- BaLaCuTe3 in Cmcm: r2SCAN+rVV10 volume 33.3 Å³ per atom [measured: BaLaCuTe3 (Pnma): volume 32.60 Å³/atom (diffraction)]
- Hf4Bi3Te in P4mm: r2SCAN+rVV10 volume 25.9 Å³ per atom